Simulation summary

We ran OFR2 on trigonal RbLiSnCl$_{6}$ (P312) (+1.6% biaxial strain in the (0001) plane) and found that its volume per atom is 29.4 A^3/atom. We ran PBE0 on tetragonal ordered InP$_{0.4}$As$_{0.6}$ (I$\bar{4}$m2) and found that its volume per atom is 27.2 A^3/atom. When hexagonal MoN$_{2}$ (molybdenum dinitride) (P6$_{3}$/mmc) (+0.8% uniaxial strain along [1-100]) is calculated with DFT-PBEsol, the volume per atom is 9.3 A^3/atom. When Ag2HgSnS4 (I-42m) is calculated with DFT (r2SCAN), the volume per atom is 24.7 A^3/atom. When AuCrO2 (R-3m) is calculated with SevenNet-0 (machine-learned potential) (remark: not the ground state), the volume per atom is 12.7 A^3/atom. We ran DFT (r2SCAN) on tetragonal Mg$_{3}$PtAu$_{2}$ (P4/mmm) and found that its volume per atom is 16.8 A^3/atom. Experimentally, SiO2 (P3221) has a volume of 12.54 Å³/atom (diffraction). We ran SCAN+rVV10 on beta-cristobalite silica (I$\bar{4}$2d) and found that its volume per atom is 14.6 A^3/atom. We ran r²SCAN+D3(BJ) on rhombohedral P$_{4}$Te$_{3}$ (R$\bar{3}$m) (at 1.5 GPa) and found that its volume per atom is 21.5 A^3/atom.